DFT results

HSE06 run on tetragonal ScGe₂TaO₈ in I-4m2, chlorine-for-oxygen substitution (ClO) (site 1 of 2), 1 of 32 replaced finished: calculated widest gap in the density of states around EF = 2.555 eV, calculated energy of the lowest unoccupied state relative to the highest occupied state = 1.751 eV, net spin magnetic moment per cell = 1 Bohr magnetons, highest spin magnetic moment among all atomic sites = 0.131 Bohr magnetons
PBEsol run on Al8PAs5Sb2 in Pm, neutral Al vacancy (site 7 of 8), 64-atom cell (remark: doubtful: the moment doesn't fit the electron count, so bands are partly filled on this k-mesh) finished: calculated widest gap in the density of states around EF = 0.759 eV, calculated energy of the lowest unoccupied state relative to the highest occupied state = 0.000 eV
PBEsol run on monoclinic Ga₄BNP₄ in Cm finished: calculated widest gap in the density of states around EF = 0.391 eV, calculated energy of the lowest unoccupied state relative to the highest occupied state = 0.391 eV
HSE06 run on InS in Pnnm, Zn substituting for S, 1 in 16 finished: calculated widest gap in the density of states around EF = 0.219 eV, calculated energy of the lowest unoccupied state relative to the highest occupied state = 0.000 eV [lab value: undoped InS (Pnnm): band gap = 1.9 eV (single crystal, 300 K, optical measurements)]
HSE06 run on rhombohedral Cd₇Se₃Te₄ in R3m, bismuth-for-tellurium substitution (BiTe) (site 2 of 4), 1 of 12 replaced (remark: doubtful: a missing or small moment may come from starting with too little spin, or none) finished: calculated widest gap in the density of states around EF = 0.381 eV, calculated energy of the lowest unoccupied state relative to the highest occupied state = 0.000 eV, net spin magnetic moment per cell = 0.000 Bohr magnetons, highest spin magnetic moment among all atomic sites = 0.000 Bohr magnetons
PBEsol run on orthorhombic In₃AlP₃As in Pmm2, neutral vacancy on the aluminum sublattice (VAl), supercell of 32 atoms (remark: doubtful: the moment doesn't fit the electron count, so bands are partly filled on this k-mesh) finished: calculated widest gap in the density of states around EF = 0.659 eV, calculated energy of the lowest unoccupied state relative to the highest occupied state = 0.000 eV
HSE06 run on monoclinic Ga₂B₃N₅ in Cm, neutral vacancy on the nitrogen sublattice (VN) (site 2 of 5), supercell of 30 atoms finished: calculated widest gap in the density of states around EF = 1.804 eV, calculated energy of the lowest unoccupied state relative to the highest occupied state = 1.027 eV, net spin magnetic moment per cell = 1 Bohr magnetons, highest spin magnetic moment among all atomic sites = 0.168 Bohr magnetons
r²SCAN0 run on monoclinic HfTiSi₂O₈ in Cm, neutral vacancy on the oxygen sublattice (VO) (site 2 of 8), supercell of 36 atoms finished: calculated widest gap in the density of states around EF = 2.761 eV, calculated energy of the lowest unoccupied state relative to the highest occupied state = 2.062 eV, net spin magnetic moment per cell = 0.000 Bohr magnetons, highest spin magnetic moment among all atomic sites = 0.621 Bohr magnetons
r2SCAN run on Mg3In2SnO8 in Cm, neutral Li interstitial, 28-atom cell finished: calculated widest gap in the density of states around EF = 1.951 eV, calculated energy of the lowest unoccupied state relative to the highest occupied state = 0.000 eV
SCAN+rVV10 run on tetragonal KLiZnTe₂ in I-4m2, neutral native lithium interstitial (Liᵢ), supercell of 25 atoms finished: calculated widest gap in the density of states around EF = 1.658 eV, calculated energy of the lowest unoccupied state relative to the highest occupied state = 0.000 eV
r²SCAN+D3(BJ) run on Zr3S2Se4 in P3m1, Br substituting for Se (site 4 of 4), 1 in 16 finished: calculated widest gap in the density of states around EF = 0.394 eV, calculated energy of the lowest unoccupied state relative to the highest occupied state = 0.000 eV
r2SCAN run on MgZn3Se3Te in P3m1, I substituting for Te, 1 in 4 finished: calculated widest gap in the density of states around EF = 1.440 eV, calculated energy of the lowest unoccupied state relative to the highest occupied state = 0.000 eV
HSE06 run on Ba2Zn2PAsO in Cm finished: calculated widest gap in the density of states around EF = 1.583 eV, calculated energy of the lowest unoccupied state relative to the highest occupied state = 1.583 eV
HSE06 run on ZrGe5N8 in I-4, neutral Ge vacancy (site 1 of 2), 28-atom cell finished: calculated widest gap in the density of states around EF = 1.337 eV, calculated energy of the lowest unoccupied state relative to the highest occupied state = 1.337 eV, net spin magnetic moment per cell = 4 Bohr magnetons, highest spin magnetic moment among all atomic sites = 0.682 Bohr magnetons
HSE06 run on orthorhombic Cu₂CdGeS₂Te₂ in Fmm2 finished: calculated widest gap in the density of states around EF = 0.768 eV, calculated energy of the lowest unoccupied state relative to the highest occupied state = 0.768 eV
r²SCAN+rVV10 run on Mg2MnCl6, neutral Mg-on-Cl antisite (next to 2 Mg and 1 Mn) in a sheet, 27-atom cell finished: calculated widest gap in the density of states around EF = 1.798 eV, calculated energy of the lowest unoccupied state relative to the highest occupied state = 0.530 eV